Simulation summary

| Compound | Space group | Case | expt. | Functional | Remark | Average volume per atom [Å3/atom] |
|---|---|---|---|---|---|---|
| ordered In0.25Ga0.25Al0.5N | P-42m | biaxially strained by +4.5% in the (100) plane | - | DFT (LDA) | - | 11.9 |
| aluminum antimonide (AlSb) | Pmmn | biaxially strained by +1.6% in the (100) plane | unstrained AlSb (F-43m): volume 28.86 Å³/atom (diffraction) | SevenNet-0 (machine-learned potential) | doubtful | 24.1 |
| Sc2InN3 | P-3m1 | - | - | MACE-MPA-0 (machine-learned potential) | - | 12.0 |
| SnInMgAu2 | P-6m2 | - | - | DFT-PBE | - | 23.4 |